Computed values

wurtzite indium monoantimonide, +0.75% [0001] uniaxial strain by DFT-PBEsol -> cell volume per atom 35 Å3/atom [experiment: unstrained InSb (F-43m): volume = 34.12 Å³/atom (diffraction)]
orthorhombic PtPd₂ [Cmcm], [001] axis strained by -4.5%, remaining dimensions unchanged by LDA (VWN) -> near-Fermi-level density of states (DOS, window half-width ≈ 0.2 eV) 1.796 states/eV per atom
monoclinic FrAgCu₂Se₂ [C2/m], +2% biaxial strain in (010), no Poisson relaxation by TM -> calculated energy band gap 1.5 eV
Ga2AlB2Sb5 [R3m] by DFT-HSE06 -> cell volume per atom 24 Å3/atom
tetragonal TaPd [P4/nmm] by vdW-DF3-opt1 -> near-Fermi-level density of states (DOS, window half-width ≈ 0.2 eV) 0.585 states/eV per atom, average electron speed at the Fermi level 4.364 10⁵ m/s
orthorhombic GaInNAs [Pmn2₁], (001) biaxial strain, ε = -2% by r²SCAN+SOC -> near-Fermi-level density of states (DOS, window half-width ≈ 0.2 eV) 0.018 states/eV per atom, energy relative to the unstrained structure 6.432 meV atom⁻¹, avg. in-plane stress (+ = tension) -2.804 GPa
SrGa2Ge2 [P-3m1] by HSE12 -> near-Fermi-level density of states (DOS, window half-width ≈ 0.2 eV) 0.075 states/eV per atom
orthorhombic CaLaGaSi [Amm2] by PET-MAD-S 1.6 (machine-learned potential) -> bulk modulus 51 GPa
orthorhombic Sc₄Ag₄AlGa₃ [Imm2] by optPBE-vdW -> cell volume per atom 19 Å3/atom
Sn2PtSe6 [P-3m1] by rev-vdW-DF2 -> cell volume per atom 25 Å3/atom
Na2ScGaS4 [I-4] by DFT (LDA) -> formation enthalpy -1.3 eV atom⁻¹
hexagonal Ca₃AuAl₃Ge₂ [P6̄2m] by AM05 -> formation enthalpy -0.6 eV atom⁻¹
Sc2NiZn3 [R-3m] by DFT-HSE06 -> near-Fermi-level density of states (DOS, window half-width ≈ 0.2 eV) 0.457 states/eV per atom
cubic K₂NaIrH₆ [Fm3̄m], +1.6% biaxial strain in (110), no Poisson relaxation by DFT-r2SCAN -> energy relative to the unstrained structure 1.616 meV atom⁻¹, avg. in-plane stress (+ = tension) 1.206 GPa
AlB2-type NbB2 [P6/mmm] by PET-OMAD-S (machine-learned potential) -> cell volume per atom 9 Å3/atom
monoclinic ordered In₁.₅Al₀.₅S₃ [Cm], +3.6% shear deformation between [100] and [010] by r²SCAN+D3(BJ) (remark: without LO-TO splitting) -> ω_max(Γ) 545 cm-1
Mg8Ni3Rh [C2/m] by r²SCAN+rVV10 -> calculated energy band gap 0.0 eV
rhombohedral La₂GaFeO₆ [R3̄] by DFT-r2SCAN (remark: not the ground state; doubtful) -> orientationally averaged effective hole mass (harmonic average) 1.026 m_e
InSiS3 [P-31m] by r²SCAN+D4 -> formation enthalpy -0.8 eV atom⁻¹
trigonal SrRu₂O₆ [P3̄1m] by PET-MAD-S 1.6 (machine-learned potential) -> lowest zone-centre optic mode frequency (negative when imaginary) 113.8 cm-1
K3AgZn2Se4 [Cm] by DFT-HSE06 -> calculated lowest direct bandgap 2.355 eV
tetragonal Sr₂Rh₂GeSi [P4mm] by DFT-PBEsol -> ρ(300 K) 27 μΩ-cm
AlY4Ga3 [P4/mmm] by DFT-PBEsol -> calculated energy band gap 0.0 eV
orthorhombic ScZr₄In [Cmmm] by optPBE-vdW -> calculated energy band gap 0.0 eV
rhombohedral VFe₄AlSi₂ [R3̄m] by DFT-PBEsol -> calculated lowest direct bandgap 0.326 eV
trigonal HfTa₂C₃ [P3̄m1] by DFT (LDA) -> formation enthalpy -0.6 eV atom⁻¹
tetragonal BaMgGa [P4/nmm] by MACE-MPA-0 (machine-learned potential) -> VRH shear modulus G 13.73 GPa, isotropic Young's modulus in the Voigt–Reuss–Hill (VRH) scheme 34.61 GPa, C11 44.18 GPa, C12 13.64 GPa, C13 17.88 GPa, C33 31.45 GPa
rhombohedral Sn₆PbSi₃ [R3m] by DFT-r2SCAN -> near-Fermi-level density of states (DOS, window half-width ≈ 0.2 eV) 0.126 states/eV per atom, VRH shear modulus G 26.81 GPa, isotropic Young's modulus in the Voigt–Reuss–Hill (VRH) scheme 67.91 GPa, C11 83.54 GPa, C12 31.70 GPa, C13 25.98 GPa
Ca5B3O9F [Cm], -1.5% uniaxial strain along [010] by DFT-r2SCAN -> calculated lowest direct bandgap 4.907 eV
trigonal MgZn₂N₂ [P3̄m1], (0001) biaxial strain, ε = -1% by PBEsol+D3 -> calculated energy band gap 0.5 eV
rhombohedral Mg₂Zn₂S₃Se [R3m] by DFT-r2SCAN -> calculated density 3.361 g/cm^3, mean NN distance 2.398 angstrom, lattice parameter a 3.955 angstrom, lattice constant c 38.79 angstrom, average distance from the Mg site to its 4 nearest neighbors 2.437 angstrom
InGa3P3As [Amm2], +1% uniaxial strain along [001] by B1WC -> calculated lowest direct bandgap 1.734 eV